At the PET-OMAD-S (machine-learned potential) level, GaZnY (Imm2) (remark: without LO-TO splitting) shows a top zone-centre optical mode of 223 cm-1.
At the r2SCAN level, AgHF2 (P6_3/mmc) (+1.6% biaxial strain in the (0001) plane) shows a conduction-band effective mass of 0.57 m_0.
According to HSE06, Cu4HfSc5 (P4/mmm) has a heat of formation of -0.20 eV atom⁻¹.
According to r2SCAN, 2H-TaSe2 (P6_3/mmc) (-1.2% uniaxial strain along [1-100]) has a calculated band-gap energy of 0.00 eV. Experimentally, unstrained TaSe2 (P63/mmc) has a band gap of 0 eV (a metal, no gap).
At the rev-vdW-DF2 level, ZrSeTe (P21/m) shows a density of electronic states g(E) within roughly 0.2 eV on either side of the Fermi level of 0.205 states/eV per atom.
According to PBEsol+DMFT, InNi2Pd (P4/mmm) (+1% biaxial strain in the (001) plane) has a largest local d moment surviving at long times in the paramagnet of 0.313 μB, a maximum equal-time d-shell moment of 1.008 μB and a mass enhancement m*/m of 2.230.
At the PBEsol level, BiLaPb2O6 (C2/m) (remark: doubtful: two programs disagree under PBEsol) shows a transverse sound velocity v_t of the polycrystalline aggregate of 2.075 km/s and a θ_D from the mean sound velocity of 273.0 K.
According to TM, Ni3IrSi2 (P-6m2) has a density of electronic states g(E) within roughly 0.2 eV on either side of the Fermi level of 0.571 states/eV per atom.
At the LDA level, Pt2VS2Se4 (P-3m1) (spins ferromagnetic) (remark: doubtful: it includes the strain energy of another functional's geometry) shows a heat of formation of -0.51 eV atom⁻¹.
According to MACE-MPA-0 (machine-learned potential), AlCa2AgTe4 (I-42m) has an atomic volume of 38.3 Å3/atom.
At the LAK level, PtHf3 (Pm-3n) shows an atomic volume of 20.1 Å3/atom.
According to r2SCAN, Y3AlO6 (R3) (at 3 GPa) has a calculated direct band gap of 5.320 eV.
According to PET-MAD-S 1.6 (machine-learned potential), HfScN (P-6m2) has a polycrystalline shear modulus in the Voigt-Reuss-Hill approximation of 96.80 GPa, a Young's modulus E in the Hill approximation of 231.2 GPa, an elastic stiffness coefficient c11 of 302.4 GPa, an elastic stiffness coefficient c12 of 68.23 GPa, an elastic stiffness coefficient c13 of 36.22 GPa and an elastic stiffness coefficient c33 of 255.7 GPa.
At the TPSS level, HfNbCS (P-3m1) shows a calculated band-gap energy of 0.00 eV.
At the PET-OMat-S (machine-learned potential) level, Al4CoGd2Si2 (I4/mmm) (+3% shear strain between [110] and [001]) shows a strain energy E_s of 2.645 meV atom⁻¹ and a τ of 1.566 GPa.
At the PBEsol level, BeZnTe2 (Pna21) shows an atomic volume of 24.7 Å3/atom.
At the PET-OMAD-S (machine-learned potential) level, AgBSi4N4 (P-43m) (remark: without LO-TO splitting) shows a top zone-centre optical mode of 1251 cm-1.
At the optB88-vdW level, NbAlSr2O6 (Fm-3m) shows a calculated band-gap energy of 2.94 eV.
According to BLYP, SnPt3 (Pmmn) has a calculated band-gap energy of 0.00 eV.
According to r2SCAN, CuC2N3 (Pnma) (at 8 GPa) (remark: doubtful) has a conduction-band effective mass of 0.66 m_0.
According to optPBE-vdW, CrPbF4 (C2/m) has a net magnetic moment μ of 0.67 μB/atom.
According to LDA (VWN), CoPtPdCu (P4mm) (spins up-up-down) has a net magnetic moment μ of 0.25 μB/atom.
At the r2SCAN level, V2SSe3 (Pmn2_1) shows a density of electronic states g(E) within roughly 0.4 eV on either side of the Fermi level of 0.490 states/eV per atom, a spin polarisation in the vicinity of the Fermi level of 74.21 % and a max. atomic spin moment m_s of 1.314 μB.
According to PBEsol, Pd2Ni6Ru (Immm) has an atomic volume of 11.8 Å3/atom.
According to r2SCAN, Ba4In (I4/m) has a density of 4.046 g/cm³, a mean nearest-neighbour distance of 3.612 Å, a length of lattice vector a of 11.16 Å, a cell parameter along the c axis of 4.377 Å and an In-site bond length averaged over the 8 nearest neighbours of 3.612 Å.
At the PBEsol+DMFT level, CuPdAsO (P4/nmm) (-0.75% biaxial strain in the (001) plane) shows a largest local d moment surviving at long times in the paramagnet of 0.392 μB, a maximum equal-time d-shell moment of 0.863 μB and a mass enhancement m*/m of 1.704.
At the PET-OMat-S (machine-learned potential) level, Sc4CP2 (I4/mmm) shows a heat of formation of -0.98 eV atom⁻¹.
According to EV93, C4O2Se4 (P2_1/c) (+1.5% biaxial strain in the (010) plane) has a direction-averaged hole mass m_h (harmonic mean) of 4.503 m_0.
At the PBEsol+D3(BJ) level, SiH3Br (Cmc21) shows a lowest ω_opt(Γ) (< 0 if imaginary) of 46.49 cm-1.
At the PET-OMat-S (machine-learned potential) level, Rb3TaSeTe3 (Cmc21) (Cm order with 40% unlike pairs) (remark: doubtful: the cells may differ in a second way, such as a distortion that only some of them made, so their differences needn't come from the stated change) shows an energy per atom referenced to the R3m atomic arrangement of -1.848 meV atom⁻¹.
At the r2SCAN level, Co3NaO2F6 (P2_1/c) shows a net magnetic moment μ of 0.00 μB/atom.
According to rVV10, Fe4PbAs10O22 (P-1) (+1% biaxial strain in the (001) plane) (remark: not the ground state) has a lowest ω_opt(Γ) (< 0 if imaginary) of 36.09 cm-1.